compound  symmetry  case  measured  functional  remark  result
Li2BeCl4  I-42m, No. 121  -  -  time-dependent LDA  -  main EELS peak energy (TDDFT) 20.0 eV
ordered K0.75Li0.25CaBO3  R3, No. 146  -  -  r2SCAN  without LO-TO splitting  highest Γ-point phonon frequency 1318 cm-1
RbAlSiTe4  I222  -  -  r2SCAN+rVV10  -  E_form -0.60 eV atom⁻¹
Tl2NiSiS4  I4/mcm  -  -  r2SCAN+rVV10  -  DOS effective mass of electrons m_de 1.325 m0; m*_e along the lightest axis 0.145 m0; electron effective mass in the heaviest direction 1.349 m0; energy separation to the next conduction band at the CBM 0.46 eV; hole DOS mass 0.754 m0; effective hole mass m_h* along the direction of smallest mass 0.574 m0
wurtzite-stannite copper cadmium germanium sulfide  -  -  volume 19.85 Å³/atom (diffraction)  r2SCAN+rVV10  -  volume per atom 19.5 Å³/atom
antimony chloride oxide  P21/m, No. 11  -  SbOCl (P21/c): volume 22.66 Å³/atom (diffraction)  r2SCAN+rVV10  -  volume per atom 21.9 Å³/atom
KSbBr4  Pnna  gap: HSE06, wavelength: 589, thickness: 500  -  r2SCAN with spin-orbit coupling, by independent particles and with the shift to HSE06's gap  -  spread in the absorption edge across light polarizations with SOC 0.00 eV; α_SOC(589 nm) 0.00 per μm; high-frequency dielectric constant in the independent-particle approximation with spin-orbit coupling 4.36; constringence including spin-orbit effects 10.5
Cu2ZnGeTe4  Pmm2  -  -  r2SCAN+rVV10  -  calculated bandgap 0.00 eV
BaCu2Te2  Pnma, No. 62  -  -  r2SCAN  -  E_form -0.87 eV atom⁻¹
Sr(HF)2(HF2)F  Pcca  -  -  HSE06  -  calculated bandgap 9.80 eV
MgCdZnP2  P2/m  -  -  r2SCAN  -  volume per atom 19.0 Å³/atom
LiCoAl5  P4/mmm  -  -  r2SCAN  -  minimum over directions of the r2SCAN phonon-limited resistivity ρ at room temperature 10.21 μΩ cm; maximum-to-minimum directional resistivity ratio from the r²SCAN functional 1.11; phonon-limited electrical resistivity at 77 K from the Ziman formula 0.89 μΩ cm; r2SCAN relative temperature coefficient of the electron-phonon resistivity, d(ln ρ)/dT, at room temperature 0.41 % per K; Drude momentum relaxation time at room temperature calculated with r²SCAN 18.0 fs; unscreened plasma frequency ω_p from the r²SCAN functional 5.07 eV